Nb₃CN₂ [P6̄m2, No. 187], V_C⁰ center, 24-site supercell by DFT (PBEsol) -> DOS near E_F (about ±0.4 eV) 0.336 states/eV per atom
niobium(V) oxide (Nb₂O₅) [Pmmn, No. 59], (010) face, 6.5 Å thick layer by DFT (PBE) -> calculated minimum direct energy gap 2.801 eV [experiment: bulk Nb2O5 (orthorhombic T-phase, Pbam): band gap 3.42 eV (powder, UV-vis spectroscopy)]